Computed values

SevenNet-l3i5+D3(BJ) (machine-learned potential) run on InAlO2Cl2 in Pmm2 (remark: without LO-TO splitting) finished: highest optical phonon frequency at Γ = 701 cm^-1
DFT-r2SCAN run on AlIrHfBa in F-43m (remark: without LO-TO splitting) finished: highest optical phonon frequency at Γ = 235 cm^-1
PET-OMAD-S+D3(BJ) (machine-learned potential) run on Cu2NaKSe2 in P-3m1, biaxially strained by -2% in the (0001) plane (remark: without LO-TO splitting) finished: highest optical phonon frequency at Γ = 259 cm^-1
DFT (LDA) run on CaO (remark: without LO-TO splitting) finished: highest optical phonon frequency at Γ = 291 cm^-1; vs experiment: highest zone-centre phonon = 295 cm⁻¹ (infrared dielectric response)
DFT-r2SCAN run on Ta2SrK2O7 in I4/mmm, external pressure of 6 GPa (remark: without LO-TO splitting) finished: highest optical phonon frequency at Γ = 838 cm^-1
MACE-MPA-0 (machine-learned potential) run on Pb3Sn2Se2Te3 in R3m, uniaxial strain ∥ [1-100]: -1.6% (remark: without LO-TO splitting) finished: highest optical phonon frequency at Γ = 152 cm^-1
DFT-r2SCAN run on RhTi in P2/m (remark: without LO-TO splitting) finished: highest optical phonon frequency at Γ = 280 cm^-1
DFT-PBEsol run on Ga2InB2P5 in R3m (remark: without LO-TO splitting) finished: highest optical phonon frequency at Γ = 718 cm^-1